Calculated properties

- Ta<sub>2</sub>NbV<sub>3</sub>Mn<sub>6</sub> (Cmmm), +1% biaxial strain in the (010) plane: BLYP density of states within about 0.4 eV of the Fermi energy 0.525 states/eV per atom
- B5AlN4As2 (P3m1): r²SCAN volume per atom 9.2 Å³ per atom
- Zr<sub>2</sub>NiAu (P4mm): GGA-PBEsol volume per atom 17.7 Å³ per atom
- Ta<sub>3</sub>GeAs<sub>5</sub> (C2): GGA-PBEsol density of states within about 0.4 eV of the Fermi energy 0.495 states/eV per atom, G<sub>Hill</sub> 59.27 GPa, Young's modulus (Voigt–Reuss–Hill average) 158.0 GPa, ω<sub>max</sub>(Γ) of the simulation cell 223.5 cm-1, energy of mixing ΔE<sub>mix</sub> (reference states: TaGe<sub>2</sub> and TaAs<sub>2</sub>, both in space group P6222) 11.85 meV per atom, Poisson's ratio (Hill) 0.333
- Ba<sub>2</sub>TlIO<sub>6</sub> (R-3): MS-PBEl volume per atom 17.8 Å³ per atom
- Ca4TeSF4 (C2/m): r2SCAN+D3(BJ)-ATM ε<sub>∞</sub> (isotropic average) 3.462, static refractive index n(0) averaged over directions 1.861
- BaNi<sub>2</sub>Cd (R-3m), on the lattice of BaRh2Cd: PET-OMat-S (machine-learned potential) lowest ω<sub>opt</sub>(Γ) (< 0 if imaginary) 40.44 cm-1
- Rh<sub>2</sub>Cu<sub>3</sub> (R-3m): GGA-PBEsol single-crystal elastic constant C33 347.6 GPa, single-crystal elastic constant C44 76.35 GPa, Poisson's ratio (Hill) 0.306, polycrystalline longitudinal elastic wave velocity v<sub>l</sub> 5.620 km/s, isotropic aggregate V<sub>S</sub> 2.972 km/s, Debye temperature (elastic) 427.3 K
- Ta2MoNi (P4/mmm): r²SCAN volume per atom 15.5 Å³ per atom
- PbSe (R3m): AK13 calculated band gap 2.36 eV [lab value: PbSe (phase not stated): band gap = 0.26 eV (298 K, direct, at L, optical absorption)]
- CsMg4PAs2 (P4/mmm): vdW-DF-cx m<sub>e</sub>* 0.34 m₀
- Pt<sub>3</sub>Mg (Cmmm): r2SCAN+SOC volume per atom 15.2 Å³ per atom [lab value: Pt3Mg (P4/mmm): volume = 14.00 Å³/atom (diffraction)]
- HfNbO4 (I-4m2), at 8 GPa: SCAN density of states within about 0.2 eV of the Fermi energy 0.783 states/eV per atom
- LuGaTe<sub>3</sub> (Cmc2<sub>1</sub>): rVV10 volume per atom 33.9 Å³ per atom
- Ti<sub>2</sub>IrSi<sub>3</sub> (P4/mmm), on the lattice of Ru2IrSi3: GGA-PBEsol density of states within about 0.2 eV of the Fermi energy 0.854 states/eV per atom, isotropically averaged Drude plasma energy 4.513 eV, ħω_p,ab 4.816 eV, unscreened plasma frequency along c 3.838 eV, orientation-averaged ρλ product 9.564 10⁻¹⁶ Ω m², ρλ perpendicular to the c-axis 8.210 10⁻¹⁶ Ω m²
- ordered Sn<sub>0.5</sub>Ge<sub>1.5</sub>C (P3m1), +1.6% biaxial strain in the (0001) plane, other dimensions held: GGA-PBEsol density of states within about 0.2 eV of the Fermi energy 0.122 states/eV per atom, strain energy 6.063 meV per atom, ⟨σ<sub>∥</sub>⟩ (tension positive) 3.577 GPa